First-principles data

With r2SCAN+rVV10, we obtain for the mercury gold iodide HgAuI₃ (I4̄2d, No. 122) (treated as non-magnetic) a computed minimum direct band gap of 2.24 eV.
With DFT (r2SCAN), we obtain for the cobalt aluminum boride Co₂AlB₂ (Cmmm, No. 65) a formation enthalpy of -0.26 eV atom⁻¹.
With hybrid DFT (HSE06), we obtain for MgZrF6 (Fm-3m) a computed minimum direct band gap of 9.15 eV.
Calculations on rutile palladium difluoride with PBE0 yield a volume of 14.2 Å³/atom. As measured, it has a volume of 13.64 Å³/atom (diffraction).